r2SCAN gives CsSc8ThGe2N6 in Pmmn, #59 a B0 of 57 GPa.
r2SCAN+rVV10 gives MgBe4Se2S3 in Imm2, #44 (remark: or more) a highest hole effective mass in any crystal direction of 50 m_e.
r2SCAN predicts that BiTaO4 in Pbcn, #60 has an average volume per atom of 14.2 Å^3/atom. When BiTaO4 (Pnna) is measured, the volume is 13.72 Å³/atom (diffraction).
r2SCAN+rVV10 predicts that ReAsTeO7 in Pc, #7 has a total magnetic moment per atom of 0.00 μB/atom.
r2SCAN predicts that a ScAsS(110) slab in P4/nmm, #129 has a work function of 4.47 eV.
r2SCAN gives a CoCu3Be8(11-20) slab in R3m, #160 a specific surface energy of 2.44 J/m².
HSE06 gives Zn4PSeSCl in Pc a theoretical minimum vertical gap between the valence and conduction bands of 2.82 eV and a theoretical band gap with SOC of 2.77 eV.
r2SCAN predicts that a Ni2CuZn2Ga(110) slab in P4/mmm, #123 (no spin) has a work function of 4.79 eV.